Calculated properties

The (010) surface of MgCu2SiSSe3 (Cm) (11.9 Å film) was studied in SCAN+rVV10, where its calculated lowest direct band-gap energy E_dir equals 1.827 eV.
Experimentally, Ag1 Cl1 (Fm-3m) has a smallest direct gap of 5.1 eV (roughly, at an unstated temperature, from the absorption edge). Within HISS, Ag1 Cl1 (P4₂/mnm, no. 136) is found to have a calculated lowest direct band-gap energy E_dir of 3.253 eV.
Cu2 Hf1 S3 (100) (P2₁/m, no. 11) (film thickness 18.1 Å) was studied in HSE12s+SOC, where its calculated lowest direct band-gap energy E_dir equals 1.570 eV.
Experimentally, bulk RuP4 (r, CdP4 type, P21/c) has a band gap of 0.38 eV (powder, 300 to 500 K, thermal gap, twice the resistivity activation energy, resistivity vs temperature). Within r2SCAN+rVV10, α-RuP₄ (010) (film thickness 11.6 Å) is found to have a calculated lowest direct band-gap energy E_dir of 0.516 eV.
Hg1 Pb5 Te6 (010) (C2/m, no. 12) (film thickness 13.5 Å) was studied in DFT-HSE06, where its calculated lowest direct band-gap energy E_dir equals 1.413 eV.
Within DFT-HSE06, K1 P1 Se5 Ti1 (110) (C2/m, no. 12) (film thickness 13.5 Å) is found to have a calculated lowest direct band-gap energy E_dir of 1.901 eV.
In the lab, bulk Se1 Zn1 (F-43m) shows a band gap of 2.7 eV (bulk). Se1 Zn1 (112̄0) (R3m, no. 160) (film thickness 10.0 Å) was studied in HISS, where its calculated lowest direct band-gap energy E_dir equals 3.308 eV.
Within DFT-HSE06, C1 O3 Sr1 (010) (P2₁/m, no. 11) (film thickness 7.6 Å) is found to have a calculated lowest direct band-gap energy E_dir of 5.441 eV.